DFT results

compound, symmetry, system, experiment, method, remark, result
In2GaAlP4, "R3m, rhombohedral", -, -, SCAN, doubtful: it includes the strain energy of another functional's geometry, formation energy -0.43 eV/atom
Ir2B3, "P6_3/mmc, hexagonal", -, -, HSE06, -, bulk modulus 316 GPa
Al5PAsSb3, "Imm2, orthorhombic", at 2 GPa, -, GW (G₀W₀@PBEsol), -, computed smallest direct gap 1.518 eV
Ti4TaV3Mn2, "Amm2, orthorhombic", -, -, HSE06, -, volume 14.5 Å³/atom
CuO, "P4_2/mmc, tetragonal", -2.4% uniaxial strain along [100], "unstrained CuO (monoclinic (tenorite), C2/c): highest zone-centre phonon = 625 cm⁻¹ (powder, 300 K, Raman spectroscopy)", PBEsol, without LO-TO splitting, highest zone-center phonon frequency 538 cm-1
BaZnOPo, "P6_3mc, hexagonal", -, -, r2SCAN, -, lowest optical phonon at the zone centre (negative if imaginary) 32.70 cm⁻¹
VNi, "P2/m, monoclinic", -, -, SevenNet-l3i5 (machine-learned potential), "doubtful: the cells may differ in a second way, such as a distortion that only some of them made, so their differences needn't come from the stated change", highest zone-centre vibration of the computed cell 272.2 cm⁻¹
AuAgCu2, "I4/mmm, tetragonal", -, -, PET-MAD-S 1.6 (machine-learned potential), -, formation energy 0.02 eV/atom
InGa5Bi6, "P3m1, trigonal", -, -, r2SCAN, without LO-TO splitting, highest zone-center phonon frequency 186 cm-1
MgZr2N, "R-3m, rhombohedral", -, -, HISS, -, density of states within about 0.2 eV of the Fermi level 0.424 states/eV per atom; mean Fermi velocity 4.263 10⁵ m/s
Ca5NbO6, "C2/m, monoclinic", -1.2% uniaxial strain along [100], -, PBEsol, -, lattice constant a 5.655 Å; lattice constant b 9.927 Å; lattice constant c 5.737 Å; density 4.257 g/cm³; mean distance to the nearest neighbour 2.268 Å; shortest distance from Ca to its first shell of neighbours 2.322 Å
CaSnN2, "P4/nmm, tetragonal", -, -, r2SCAN, -, volume 15.7 Å³/atom
Hf3ZrSn2C2, P3m1, -, -, MACE-MPA-0 (machine-learned potential), -, lowest optical phonon at the zone centre (negative if imaginary) 57.94 cm⁻¹
HOF, "P2_12_12_1, orthorhombic", -, -, PET-OMat-S+D3(BJ) (machine-learned potential), without LO-TO splitting, highest zone-center phonon frequency 3151 cm-1
Mg2Hg2STe3, "Pmm2, orthorhombic", -, -, PBEsol0+SOC, -, computed smallest direct gap 1.611 eV
Cs2NaIrCl6, "Fm-3m, cubic", +1.6% uniaxial strain along [110], -, r2SCAN+D3(BJ), -, lowest optical phonon at the zone centre (negative if imaginary) 50.91 cm⁻¹; mean electronic relative permittivity 3.112; long-wavelength refractive index (mean over directions) 1.764
Cs2MgTiTe4, I-42m, -, -, HSE06, -, mean electron effective mass 1.10 m_e
La3As2Se, Immm, on the lattice of La3As2S, -, r2SCAN, -, computed band gap 0.00 eV
InGaSTe2, "Cc, monoclinic", -1.5% biaxial strain in the (001) plane, -, PBEsol, -, volume 29.6 Å³/atom
Ti6In2N, "P4/mmm, tetragonal", -, -, PBEsol, -, bulk modulus 138 GPa
Rb2CaF4, "I4/mmm, tetragonal", -, -, r2SCAN+D3(BJ), -, formation energy -3.51 eV/atom
ZrSi3C4, P-4m2, -, -, SevenNet-0 (machine-learned potential), doubtful: the cell is unstable against strain in DFT, bulk modulus 196 GPa
P, R-3m, at 2 GPa, -, r2SCAN+D3(BJ), -, lowest optical phonon at the zone centre (negative if imaginary) 43.34 cm⁻¹
HfZrVN3, "P3m1, trigonal", -, -, PET-OMat-S (machine-learned potential), not the ground state; without LO-TO splitting, highest zone-center phonon frequency 535 cm-1
RbVSe2, "I-4m2, tetragonal", -, -, r2SCAN, -, lowest optical phonon at the zone centre (negative if imaginary) 70.27 cm⁻¹
CoPt2Ni, P-1, -, -, r2SCAN, -, volume 13.5 Å³/atom
CoIr3Sb4TeSe3, "R3, rhombohedral", -, -, PET-OMat-S (machine-learned potential), -, bulk modulus 117 GPa
Zr4PtAg, P4/mmm, -, -, MACE-MPA-0 (machine-learned potential), -, shear modulus (Hill average) 47.22 GPa; Young's modulus (Hill average) 125.2 GPa; elastic constant C11 212.2 GPa; elastic constant C12 106.2 GPa; elastic constant C13 107.8 GPa; elastic constant C33 109.5 GPa
La2ZnO4, "I4/mmm, tetragonal", -, -, vdW-DF2, -, volume 16.0 Å³/atom
Sr2Sc2O5, "C2/m, monoclinic", -, -, r2SCAN, -, static dielectric constant 13.4
In6N5As, "P31m, trigonal", -, -, PBEsol, -, elastic constant C44 38.97 GPa; Poisson's ratio (Hill average) 0.327; Vickers hardness (empirical estimate) 6.814 GPa; longitudinal speed of sound in a polycrystal 5.095 km/s; transverse speed of sound in a polycrystal 2.586 km/s; elastic Debye temperature 334.9 K
OsTlCl6, R-3m, -, -, MVS, -, net magnetic moment 0.00 μB/atom